With r²SCAN, we obtain for VPt8 in I4/mmm (remark: the magnetic order is undecided) a largest atomic moment of 0.58 μB, a magnetisation of 0.01 T, a size of the spin polarisation at Fermi level of 13 % and a lead of parallel spins over the best other order of 2 meV per magnetic atom.
With r2SCAN+U, we obtain for antipovite (Cu5O2(PO4)2) a largest atomic moment of 0.72 μB, a magnetisation of 0.00 T and a lead of parallel spins over the best other order of -16 meV per magnetic atom.
Calculations on VFeSb in F-43m with r²SCAN yield a largest atomic moment of 1.81 μB, a magnetisation of 0.00 T and a size of the spin polarisation at Fermi level of 97 %.
With r²SCAN, we obtain for K2RuO4 in Pnma a largest atomic moment of 0.79 μB, a magnetisation of 0.00 T and a lead of parallel spins over the best other order of -4 meV per magnetic atom.
With r2SCAN+U, we obtain for Cs4Ni3F10 in Cmce a largest atomic moment of 1.73 μB, a magnetisation of 0.00 T and a lead of parallel spins over the best other order of -14 meV per magnetic atom.
Calculations on TaVGa in Imma with r²SCAN yield a largest atomic moment of 0.65 μB, a magnetisation of 0.00 T, a size of the spin polarisation at Fermi level of 0.00 % and a lead of parallel spins over the best other order of -9 meV per magnetic atom.
With r²SCAN, we obtain for Ti3FeAs2 in P21/m a largest atomic moment of 2.57 μB, a magnetisation of 0.29 T, a size of the spin polarisation at Fermi level of 33 % and a lead of parallel spins over the best other order of 4 meV per magnetic atom.
Calculations on Sc3P2 in Pnma with r²SCAN (remark: the magnetic order is undecided) yield a largest atomic moment of 0.18 μB, a magnetisation of 0.11 T, a size of the spin polarisation at Fermi level of 14 % and a lead of parallel spins over the best other order of 2 meV per magnetic atom.
Calculations on MnZrO3 in R-3 with r2SCAN+U yield a largest atomic moment of 4.23 μB, a magnetisation of 0.00 T and a lead of parallel spins over the best other order of -11 meV per magnetic atom.
With HSE, we obtain for CoAlF5 in Immm a largest atomic moment of 2.62 μB, a magnetisation of 0.00 T and a lead of parallel spins over the best other order of -2 meV per magnetic atom.
Calculations on Ca2CoRu3Ge4 in P-4m2 with r²SCAN yield a largest atomic moment of 0.68 μB, a magnetisation of 0.00 T, a size of the spin polarisation at Fermi level of 0.00 % and a lead of parallel spins over the best other order of -6 meV per magnetic atom.
Calculations on AgPbF6 in P-1 with r²SCAN (remark: the magnetic order is undecided) yield a largest atomic moment of 0.60 μB and a magnetisation of 0.10 T.
Calculations on CoRh in P4/mmm with r²SCAN yield a largest atomic moment of 2.25 μB, a magnetisation of 1.39 T, a size of the spin polarisation at Fermi level of 54 % and a lead of parallel spins over the best other order of 87 meV per magnetic atom.
Calculations on Ti4MnRu3 in P4/mmm with r²SCAN (remark: the magnetic order is undecided) yield a largest atomic moment of 2.58 μB, a magnetisation of 0.11 T, a size of the spin polarisation at Fermi level of 24 % and a lead of parallel spins over the best other order of 5 meV per magnetic atom.
With r²SCAN, we obtain for MnGaAl2 in I4/mmm a largest atomic moment of 3.19 μB, a magnetisation of 0.00 T, a size of the spin polarisation at Fermi level of 0.00 % and a lead of parallel spins over the best other order of -95 meV per magnetic atom.
Calculations on TiFeP in Pnma with r²SCAN yield a largest atomic moment of 2.05 μB, a magnetisation of 0.00 T, a size of the spin polarisation at Fermi level of 0.00 % and a lead of parallel spins over the best other order of -52 meV per magnetic atom.
With r2SCAN+U, we obtain for Mg3Ni3MnO8 in R-3m a largest atomic moment of 2.66 μB, a magnetisation of 0.24 T and a lead of parallel spins over the best other order of -10 meV per magnetic atom.
With r²SCAN, we obtain for Sc6SbSe4 in Cmcm (remark: the magnetic order is undecided) a largest atomic moment of 0.17 μB, a magnetisation of 0.00 T, a size of the spin polarisation at Fermi level of 0.00 % and a lead of parallel spins over the best other order of -2 meV per magnetic atom.
Calculations on MnFe3Si8 in P4/mmm with r²SCAN (remark: the magnetic order is undecided) yield a largest atomic moment of 0.72 μB, a magnetisation of 0.09 T, a size of the spin polarisation at Fermi level of 8 % and a lead of parallel spins over the best other order of 7 meV per magnetic atom.
Calculations on ZrFe6Ga6 in Immm with r²SCAN yield a largest atomic moment of 2.56 μB, a magnetisation of 0.90 T, a size of the spin polarisation at Fermi level of 42 % and a lead of parallel spins over the best other order of 25 meV per magnetic atom.
Calculations on Ba2CoGe2O7 in P-421m with r2SCAN+U yield a largest atomic moment of 2.52 μB, a magnetisation of 0.00 T and a lead of parallel spins over the best other order of -3 meV per magnetic atom. As measured, Ba2CoGe2O7 (P-421m) has an ordered moment of 2.7 μB (melilite type, orthorhombic Cmm2 description, single crystal, for Co, 4 K, spherical neutron polarimetry) and a saturation moment per atom of 0.2583 μB (in a saturating field, along c, 0.5 K, pulsed-field magnetization).
Calculations on Mn2TiSe4 in Cm with r²SCAN yield a largest atomic moment of 4.21 μB, a magnetisation of 0.00 T, a size of the spin polarisation at Fermi level of 71 % and a lead of parallel spins over the best other order of -69 meV per magnetic atom.
Calculations on Fe2Ga3 in P-3m1 with r²SCAN (remark: the magnetic order is undecided) yield a largest atomic moment of 2.44 μB, a magnetisation of 0.00 T, a size of the spin polarisation at Fermi level of 0.00 % and a lead of parallel spins over the best other order of -2 meV per magnetic atom.
Calculations on TlFe(BO3)2 in R-3 with r²SCAN yield a largest atomic moment of 3.98 μB, a magnetisation of 0.00 T and a lead of parallel spins over the best other order of -23 meV per magnetic atom.
Calculations on La2Mn3IrSi4 in P-4m2 with r²SCAN yield a largest atomic moment of 3.59 μB, a magnetisation of 0.23 T, a size of the spin polarisation at Fermi level of 24 % and a lead of parallel spins over the best other order of -117 meV per magnetic atom.
Calculations on CrV2Te4 in Cm with r2SCAN+rVV10 yield a largest atomic moment of 3.32 μB, a magnetisation of 0.55 T, a size of the spin polarisation at Fermi level of 95 % and a lead of parallel spins over the best other order of 17 meV per magnetic atom.
With r²SCAN, we obtain for Fe13Si3 in Pm-3m a largest atomic moment of 2.85 μB, a magnetisation of 2.00 T, a size of the spin polarisation at Fermi level of 51 % and a lead of parallel spins over the best other order of 95 meV per magnetic atom.
With r²SCAN, we obtain for V4SiSe4S4 in F-43m (remark: the magnetic order is undecided) a largest atomic moment of 1.35 μB and a magnetisation of 0.00 T.
Calculations on Fe6Ge5 in C2/m with r²SCAN yield a largest atomic moment of 2.51 μB, a magnetisation of 1.03 T, a size of the spin polarisation at Fermi level of 17 % and a lead of parallel spins over the best other order of 20 meV per magnetic atom.
With r²SCAN, we obtain for Cr3GeC in Cmcm a largest atomic moment of 1.99 μB, a magnetisation of 0.00 T, a size of the spin polarisation at Fermi level of 0.00 % and a lead of parallel spins over the best other order of -115 meV per magnetic atom.
Calculations on Zr2RuAl3 in P63/mmc with r²SCAN yield a largest atomic moment of 0.17 μB, a magnetisation of 0.06 T, a size of the spin polarisation at Fermi level of 46 % and a lead of parallel spins over the best other order of 7 meV per magnetic atom.
Calculations on MgMnF5 in C2/c with r2SCAN+U yield a largest atomic moment of 3.26 μB, a magnetisation of 0.00 T and a lead of parallel spins over the best other order of -1 meV per magnetic atom.